1. w-boron arsenide, under biaxial strain of -0.5% in the (10-10) plane: PBEsol (remark: without LO-TO splitting) highest-frequency Γ mode without LO–TO splitting 711 cm^-1 [experimental value: unstrained BAs (zinc blende, F-43m): highest zone-centre phonon = 698 cm⁻¹ (single crystal, 294 K, Raman spectroscopy)]
2. La-Gd-In compound LaGd2In3 (space group P4/mmm): r2SCAN (remark: without LO-TO splitting) highest-frequency Γ mode without LO–TO splitting 124 cm^-1
3. FeGa2Te4 (iron gallium telluride) (space group P-42m), uniaxial strain ε = -3.6% along [001]: PET-OMat-S (machine-learned potential) (remark: not the ground state; without LO-TO splitting) highest-frequency Γ mode without LO–TO splitting 216 cm^-1
4. yttrium sulfide (space group Fddd): r2SCAN (remark: without LO-TO splitting) highest-frequency Γ mode without LO–TO splitting 330 cm^-1
5. Nb-Pt compound Nb2Pt3 (space group I4/mmm): PBEsol (remark: without LO-TO splitting) highest-frequency Γ mode without LO–TO splitting 223 cm^-1
6. NaRbZnS2 (sodium rubidium zinc sulfide) (space group P3m1): PET-OMat-S (machine-learned potential) (remark: without LO-TO splitting) highest-frequency Γ mode without LO–TO splitting 282 cm^-1
7. rock-salt GaTe (space group Fm-3m): optPBE-vdW (remark: without LO-TO splitting) highest-frequency Γ mode without LO–TO splitting 67 cm^-1 [experimental value: GaTe (C2/m): highest zone-centre phonon = 284 cm⁻¹ (Raman scattering)]
8. Li4RaSb2 (lithium radium antimonide) (space group R-3m): r2SCAN (remark: without LO-TO splitting) highest-frequency Γ mode without LO–TO splitting 358 cm^-1
9. AgAs2Ga3Te2 (space group P-4m2): optB88-vdW (remark: without LO-TO splitting) highest-frequency Γ mode without LO–TO splitting 316 cm^-1
10. V2PdSi2 (vanadium palladium silicide) (space group Immm): HSE06 (remark: without LO-TO splitting) highest-frequency Γ mode without LO–TO splitting 504 cm^-1
11. ottemannite (tin sesquisulfide) (space group Pnma), uniaxial ε_[010] = +1.5%, ε⊥ = 0: r2SCAN (remark: without LO-TO splitting) highest-frequency Γ mode without LO–TO splitting 317 cm^-1
12. W2Nb5 (space group R-3m): r2SCAN (remark: without LO-TO splitting) highest-frequency Γ mode without LO–TO splitting 240 cm^-1
13. Mn-Ag-Zn-In compound MnAgZnIn (space group P4mm), uniaxial strain ε = -0.75% along [110]: r2SCAN (remark: without LO-TO splitting) highest-frequency Γ mode without LO–TO splitting 195 cm^-1
14. CGaMo2 MAX phase (space group P6_3/mmc), uniaxial strain ε = -2% along [1-100]: HSE06 (remark: without LO-TO splitting) highest-frequency Γ mode without LO–TO splitting 666 cm^-1
15. GaN4PZn2 (space group I-4): r²SCAN+D4 (remark: without LO-TO splitting) highest-frequency Γ mode without LO–TO splitting 894 cm^-1
16. Pt-Ir compound PtIr (space group Pmmn): r2SCAN (remark: without LO-TO splitting) highest-frequency Γ mode without LO–TO splitting 195 cm^-1